* Y-Fe-Cd compound YFeCd₅ (space group #123), in the YFeIn₅ lattice: r2SCAN density of states N(E) averaged over approximately EF ± 0.4 eV 0.701 states/eV per atom, largest on-site spin moment 2.963 μB
* Tl₂Te (dithallium telluride) (space group #164): PBEsol mean atomic volume 33.7 Å3/atom; vs experiment: Tl2Te (C2/c): volume 32.68 Å³/atom (293 K, diffraction)
* V-Ru-Co-Al compound VRuCoAl (space group #99): r2SCAN magnetic moment per atom 0.29 Bohr magnetons per atom
* Zn₃Hg₃S₅Se (space group #1): WC directionally averaged hole effective mass (harmonic mean) 0.222 m0
* copper tungsten selenide (CuWSe₄) (space group #13): r2SCAN density of states N(E) averaged over approximately EF ± 0.4 eV 0.489 states/eV per atom
* calcium arsenide (CaAs) (space group #194), starting from the NiAs-type structure: LDA mean atomic volume 24.5 Å3/atom; vs experiment: CaAs (P-62m): volume 26.39 Å³/atom (diffraction)
* Rh-Ni compound Rh₃Ni (space group #194): r2SCAN (remark: doubtful: it includes the strain energy of another functional's geometry) E_form 0.04 eV atom⁻¹
* La-Fe-Ga compound LaFeGa₅ (space group #123), in the UFeGa₅ lattice: r2SCAN density of states N(E) averaged over approximately EF ± 0.2 eV 0.453 states/eV per atom
* Fe-Rh-Pt compound Fe₂Rh₃Pt₂ (space group #12): r2SCAN+rVV10 (remark: not the ground state) magnetic moment per atom 1.29 Bohr magnetons per atom
* FeSn₂ (iron distannide) (space group #70): HSE06 E_form 0.08 eV atom⁻¹
* GeSiO₃ (space group #221): HSE06+BSE 50th-percentile optical transition energy 5.813 eV
* Ti-Pd compound Ti₃Pd₄ (space group #139): HSE06 mean atomic volume 15.5 Å3/atom